C3 Nb1 Ta1 Ti1 in Cm, neutral missing niobium atom, under +0.75% of biaxial strain in the (10-10) plane, 24-atom cell by DFT-r2SCAN → density of states within about 0.4 eV of the Fermi energy 0.218 states/eV per atom
Cs2O (cesium oxide) in R-3m by revPBE → calculated band gap 0.70 eV [experimental value: band gap = 1.65 eV (powder, 4.2 K, optical absorption)]
As1 Ce2 N1, film with its surfaces parallel to the (11-20) planes, about 8 Å thick (on the ordered crystal's own axes), with La for the outermost Ce by DFT-r2SCAN → net spin moment 0.23 μB per atom
quartz-type germanium dioxide(0001) slab, 7.7 Å film by DFT-PBE → conduction band minimum below the vacuum level 5.57 eV